Computed values

r2SCAN run on CoAlSi (P21/m), neutral Al vacancy, Al-rich finished: formation energy of the unrelaxed defect = 2.29 eV, variation of the total magnetic moment = 0.0 μB
r²SCAN with HSE06 band edges run on T-YNbO4, point defect Vac(Y), at the chemical potential limit most favorable to the defect (remark: further charges may be stable) finished: ΔE_f(q = +2) with the Fermi energy at the VBM = 3.67 eV, ΔE_f(q = +1) with the Fermi energy at the VBM = 4.90 eV, ΔE_f(q = 0) with the Fermi energy at the VBM = 6.25 eV, ΔE_f(q = -1) with the Fermi energy at the VBM = 7.45 eV, ΔE_f(q = -2) with the Fermi energy at the VBM = 8.73 eV, ΔE_f(q = -3) with the Fermi energy at the VBM = 10.03 eV
HSE06 run on LaY7O12 (I212121), (111) surface, ending in 3 O over 3 O and 3 O, from the bulk band edges finished: ionization potential (IP) = 6.5 eV
HSE06 run on ε-Ag2V4O11 (C2/m), point defect Va(O), 4i site at (0.18, 0, 0.02) (remark: further charges may be stable) finished: (+2/+1) CTL above the VBM = 0.82 eV, (+2/+1) CTL below the CBM = 1.08 eV
r²SCAN+rVV10 run on ordered Cd0.75Zn0.25Br2 (R-3m) finished: E_exf = 12.5 meV/Å^2, exfoliation energy E_exf = 55 meV per atom, ionization potential (IP) of the isolated layer = 7.52 eV, electron affinity of an isolated layer = 3.51 eV, layer height h from lowest to highest nucleus = 3.18 Å
r²SCAN with HSE06 band edges run on ordered In0.5Al0.5P (P-4m2), point defect Al(i) (remark: further charges may be stable) finished: zero-phonon transition energy for electron capture by the q = +3 defect = 1.23 eV, Franck–Condon relaxation energy on electron trapping by the +3 charge state = 0.06 eV, emission peak energy for radiative electron capture in charge state +3 = 1.17 eV, PL FWHM (300 K, electron capture, initial charge +3) = 0.14 eV
r2SCAN run on (101)-oriented ScNiSi surface (Pnma), Sc2Si-terminated, with Ni beneath finished: surface energy = 1.5 J m-2
r2SCAN run on (100)-oriented EuMgPb surface (Pnma), Eu-terminated, with Mg beneath finished: surface energy = 0.7 J m-2
r²SCAN with HSE06 band edges run on Sr2(NO3)(OH)3 (P-62m), point defect Y(Sr) (remark: further charges may be stable) finished: unpaired-spin count for q = +1 = 0.00, unpaired-spin count for q = 0 = 1
r²SCAN with HSE06 band edges run on BaAuSF (Cmme), point defect Ba(Au) (remark: further charges may be stable) finished: unpaired-spin count for q = +1 = 0.00, unpaired-spin count for q = 0 = 1
HSE06 run on BaSi4O9 (P321), (10-10) surface, ending in 2 O over O, from the bulk band edges finished: electron affinity = 2.2 eV
r²SCAN+U on a learned potential's paths run on Mg7NiO8 (P4/mmm), migration of the oxygen vacancy, ion charge: -2, path: the easiest finished: diffusion barrier = 2.56 eV
r2SCAN run on LaYO3 (Imma), point defect Vac(La) (q = 0), La-rich (remark: Another defect let the crystal relax to a form that is 18 meV per atom lower, so the crystal is unstable at 0 K) finished: formation energy of the unrelaxed defect = 14.44 eV, variation of the total magnetic moment = 1 μB
r2SCAN run on orthorhombic perovskite SrRuO3, Ga in dilute solid solution (remark: it replaces Ru; with a chemical potential of -1.27 eV for the replaced atom) finished: solution enthalpy referenced to the pure solute element = -3.73 eV
r²SCAN with HSE06 band edges run on BaSc2Si3O10 (P21/m), point defect Sc(Ba), at the chemical potential limit most favorable to the defect finished: defect formation energy with E_F halfway between the VBM and CBM = 1.53 eV
r2SCAN run on (011)-oriented CuPdRhS4 surface (Imma), Cu-terminated, with 3 S beneath finished: workfunction = 6.2 eV
HSE06 run on Sc2V2O7 (P-1), (001) surface, ending in O over ScO, from the bulk band edges finished: electron affinity = 3.4 eV
PBE0 run on beta-Ga2O3 (C2/m), Mg(Ga)–Fe(Ga) center finished: (+1/0) CTL above the VBM = 1.02 eV, (0/-1) CTL above the VBM = 1.56 eV
r2SCAN run on NaAg2 (Fd-3m) finished: V/N = 21 Å³ per atom [experiment: volume = 20.72 Å³/atom (diffraction)]
r2SCAN run on LaAg2In (Fm-3m), (110) surface, ending in LaAg2In over LaAg2In finished: perpendicular relaxation of the outermost lanthanum atoms away from the slab's central plane = 0.04 Å, perpendicular relaxation of the outermost silver atoms away from the slab's central plane = 0.12 Å, perpendicular relaxation of the outermost indium atoms away from the slab's central plane = -0.15 Å
r²SCAN with HSE06 band edges run on Ca5Ga6O14 (Cmc21), point defect Vac(Ga), 8b position, fractional coordinates 0.24, 0.1, 0.27 finished: (+3/+2) CTL above the VBM = 0.20 eV, (+3/+2) CTL below the CBM = 4.70 eV, (+2/+1) CTL above the VBM = 1.15 eV, (+2/+1) CTL below the CBM = 3.76 eV, (+1/0) CTL above the VBM = 1.31 eV, (+1/0) CTL below the CBM = 3.59 eV
r²SCAN with HSE06 band edges run on high-BaSi2O5, point defect Cl(O), 8f position, fractional coordinates 0.23, 0.01, 0.91, synthesis conditions most favouring the defect finished: ΔE_f(q = +1) with the Fermi energy at the VBM = -2.21 eV, ΔE_f(q = 0) with the Fermi energy at the VBM = 2.96 eV, ΔE_f(q = -1) with the Fermi energy at the VBM = 7.41 eV
r²SCAN with HSE06 band edges run on Ba2MgGa2P4 (C2/m), O on P's site, site 4i at 0.48 0 0.23, in the growth that favours it most finished: ΔE_f(q = +1) with the Fermi energy at the VBM = 1.23 eV, ΔE_f(q = 0) with the Fermi energy at the VBM = 2.13 eV, ΔE_f(q = -1) with the Fermi energy at the VBM = 3.15 eV
r²SCAN+rVV10 run on Ba2Ni3 (P-3m1) finished: formation energy = 0.0 eV per atom
r²SCAN with HSE06 band edges run on Ba2Sc2(B2O5)(BO3)2 (C2/c), point defect Vac(B), crystallographic site 8f, atomic coordinates (0.05, 0.33, 0.91) finished: unpaired-spin count for q = +2 = 1, unpaired-spin count for q = +1 = 0.00, unpaired-spin count for q = 0 = 1, unpaired-spin count for q = -1 = 0.00, unpaired-spin count for q = -3 = 0.00
r²SCAN+rVV10 run on ZnSnxSi1−xAs2 (x = 0.875) (I-42d), random solid solution finished: V/N = 24 Å³ per atom
r²SCAN with HSE06 band edges run on LiGeSe2 (P-1), point defect Vac(Ge), Wyckoff 2i, x = 0.07, y = 0.62, z = 0.95, growth conditions giving the defect its lowest formation energy (remark: further charges may be stable) finished: defect formation energy with E_F halfway between the VBM and CBM = 1.29 eV
r²SCAN with HSE06 band edges run on double perovskite La2MgTiO6, point defect Mg(La), at the chemical potential limit most favorable to the defect (remark: further charges may be stable) finished: ΔE_f(q = +1) with the Fermi energy at the VBM = 1.83 eV, ΔE_f(q = -1) with the Fermi energy at the VBM = 3.62 eV
r²SCAN with HSE06 band edges run on ordered CuAlSe1.5S0.5 (C2), point defect Mg(Al) finished: (0/-1) CTL above the VBM = 0.12 eV, (0/-1) CTL below the CBM = 2.34 eV
HSE06 run on ferroelectric orthorhombic HfO2, Vac(Hf)–F(O) center (remark: F_O–v_Hf can rearrange into a lower defect) finished: metastable (-1/-2) CTL above the VBM = 1.90 eV, metastable (-1/-2) CTL below the CBM = 4.19 eV, metastable (-2/-3) CTL above the VBM = 1.56 eV, metastable (-2/-3) CTL below the CBM = 4.52 eV
r²SCAN with HSE06 band edges run on β-Sr2SiO4 (P21/c), point defect Fe(Sr), Wyckoff position 4e (0.31, 0.16, 0.08), at the chemical potential limit most favorable to the defect finished: defect formation energy with E_F halfway between the VBM and CBM = 1.49 eV
r2SCAN run on (112)-oriented Si2BAs surface (I-42d), Si-terminated, with Si and BAs beneath and, on the other side, BAs-terminated, with Si beneath finished: mean surface energy γ = 1.46 J m-2, E_CBM − E_SS (lowest unoccupied surface state) = 0.17 eV, average tensile surface stress (τ_11 + τ_22)/2 = 0.6 N/m